{"formula": "ScTiN", "sg": "P3m1", "case": "on the lattice of ScZrN", "xc": "GGA-PBEsol", "mean distance to the closest neighbouring atom [Å]": 2.167, "avg. NN distance at the Ti site (3 neighbors) [Å]": 2.129}
{"formula": "LaCoGa3", "sg": "I4mm", "xc": "PET-OMat-S (machine-learned potential)", "lowest zone-centre optic mode frequency (negative when imaginary) [cm-1]": 65.97}
{"formula": "orthorhombic AuAgLa2", "sg": "Amm2, #38", "xc": "GGA-PBEsol", "D(E) averaged from about 0.2 eV below to about 0.2 eV above E_F [states/eV per atom]": 0.848, "average electron speed at the Fermi level [10⁵ m/s]": 3.211, "direction-averaged ω_p [eV]": 3.316, "direction-averaged resistivity scaling figure of merit (ρ_0λ) [10⁻¹⁶ Ω m²]": 18.97}
{"formula": "Ti3Zn2In", "sg": "P4/mmm", "xc": "LDA", "calculated band gap [eV]": 0.00}
{"formula": "Nb2RuMo4", "sg": "R3m", "xc": "r²SCAN", "resistivity ρ at 300 K [μΩ cm]": 30.7}
{"formula": "cubic Cr4MnCaSe8", "sg": "F-43m, #216", "case": "uniaxial ε_[111] = +1%, ε_⊥ = 0", "xc": "LDA", "magnetization M [μB/atom]": 1.21}
{"formula": "half-Heusler PtTiGe", "sg": "F-43m, #216", "xc": "r²SCAN", "bulk modulus K [GPa]": 168}
{"formula": "tetragonal In3Zr", "sg": "I4/mmm, #139", "case": "+2.4% (001) biaxial strain", "xc": "r²SCAN", "cell volume per atom [Å³/atom]": 23.1}
{"formula": "rhombohedral ZrGe2N4", "sg": "R3m, #160", "xc": "PET-OMAD-S+D3(BJ) (machine-learned potential)", "G_H [GPa]": 95.18, "Hill-averaged Young's modulus [GPa]": 247.0, "elastic constant C11 [GPa]": 357.8, "elastic constant C12 [GPa]": 138.9, "elastic constant C13 [GPa]": 128.6, "elastic constant C33 [GPa]": 326.3}
{"formula": "monoclinic ThLi2Rb2O4", "sg": "C2/m, #12", "case": "+2.25% (010) biaxial strain", "xc": "r²SCAN", "energy relative to the unstrained structure [meV per atom]": 6.197, "average in-plane normal stress (+ tensile, − compressive) [GPa]": 2.596}
{"formula": "zinc blende gallium nitride", "case": "+3% (110) biaxial strain", "xc": "RS-DDH", "calculated smallest direct gap [eV]": 2.455, "experimental value": "unstrained GaN (zinc blende, F-43m): band gap 3.28 eV (direct)"}
{"formula": "monoclinic CuYS2", "sg": "P2/m, #10", "xc": "r²SCAN", "cell volume per atom [Å³/atom]": 20.4, "experimental value": "CuYS2 (Pnma): volume 21.06 Å³/atom (diffraction)"}
{"formula": "Co3Si", "sg": "Pm-3m", "case": "+1.5% biaxial strain in the (111) plane", "xc": "HISS", "magnetization M [μB/atom]": 1.23}
{"formula": "trigonal MgLiKTe2", "sg": "P3m1, #156", "xc": "r²SCAN", "static dielectric constant κ": 7.5}
{"formula": "cubic Ti3ZrC4", "sg": "Pm-3m, #221", "xc": "GGA-PBEsol", "resistivity ρ at 300 K [μΩ cm]": 17.9}
{"formula": "monoclinic Al2Ag2SO3", "sg": "Pc, #7", "xc": "GGA-PBEsol", "remark": "doubtful", "orientationally averaged electronic relative permittivity ε_r,∞": 5.425, "directionally averaged long-wavelength refractive index": 2.329}